{"compound": "tetragonal Mn2CoNi2 intermetallic", "space_group": "I4/mmm, tetragonal", "method": "r2SCAN", "largest atomic moment [μB]": 3.43, "magnetisation [T]": 1.99, "size of the spin polarisation at Fermi level [%]": 18, "lead of parallel spins over the best other order [meV per magnetic atom]": 11}
{"compound": "rhombohedral lanthanum chromium molybdenum oxide (La2CrMoO6)", "space_group": "R-3, rhombohedral", "method": "r2SCAN", "largest atomic moment [μB]": 2.27, "magnetisation [T]": 0.00, "lead of parallel spins over the best other order [meV per magnetic atom]": -121}
{"compound": "monoclinic radium titanium rhenium oxide (Ra2TiReO6)", "space_group": "C2, monoclinic", "method": "r2SCAN+U", "largest atomic moment [μB]": 1.18, "magnetisation [T]": 0.00, "lead of parallel spins over the best other order [meV per magnetic atom]": -406}
{"compound": "monoclinic LiFeSiO4", "space_group": "Pc, monoclinic", "method": "r2SCAN+U", "largest atomic moment [μB]": 3.83, "magnetisation [T]": 0.00, "lead of parallel spins over the best other order [meV per magnetic atom]": -6}
{"compound": "orthorhombic iron chromium titanium sulfide (FeCrTiS4)", "space_group": "Imma, orthorhombic", "method": "r2SCAN", "largest atomic moment [μB]": 3.21, "magnetisation [T]": 0.00, "size of the spin polarisation at Fermi level [%]": 100, "lead of parallel spins over the best other order [meV per magnetic atom]": -36}
{"compound": "cubic cobalt iron sulfide (Co2FeS4)", "space_group": "Fd-3m, cubic", "method": "r2SCAN", "remark": "the magnetic order is undecided", "largest atomic moment [μB]": 3.01, "magnetisation [T]": 0.00}
{"compound": "tetragonal CrHSeS", "space_group": "I4_1md, tetragonal", "method": "PBE", "largest atomic moment [μB]": 2.76, "magnetisation [T]": 0.49, "lead of parallel spins over the best other order [meV per magnetic atom]": 20}
{"compound": "LiMn3Te4", "space_group": "P-3m1", "method": "r2SCAN", "largest atomic moment [μB]": 4.33, "magnetisation [T]": 0.25, "size of the spin polarisation at Fermi level [%]": 69, "lead of parallel spins over the best other order [meV per magnetic atom]": -24}
{"compound": "CeMnAsO", "space_group": "P4/nmm", "method": "r2SCAN", "largest atomic moment [μB]": 3.83, "magnetisation [T]": 0.00, "measured": "ordered moment 3.32 μB (for Mn, at 2 K, by neutron diffraction, on a powder)"}
{"compound": "cubic manganese germanide (MnGe)", "space_group": "P2_13, cubic", "method": "PBE", "largest atomic moment [μB]": 2.11, "magnetisation [T]": 0.87, "size of the spin polarisation at Fermi level [%]": 45, "lead of parallel spins over the best other order [meV per magnetic atom]": 51, "measured": "ordered moment 1.83 μB (B20 cubic, for Mn, 10 K, neutron powder diffraction), saturation moment per atom 1 μB (cubic B20 (FeSi type), ceramic, high-field magnetisation)"}
{"compound": "tetragonal silver manganese fluoride (AgMnF3)", "space_group": "I4/mcm, tetragonal", "method": "r2SCAN+U", "largest atomic moment [μB]": 4.21, "magnetisation [T]": 0.00, "lead of parallel spins over the best other order [meV per magnetic atom]": -27.8}
{"compound": "triclinic Li3Mn2Sb3O12", "space_group": "P1, triclinic", "method": "r2SCAN+U", "remark": "the magnetic order is undecided", "largest atomic moment [μB]": 4.17, "magnetisation [T]": 0.11, "lead of parallel spins over the best other order [meV per magnetic atom]": -11}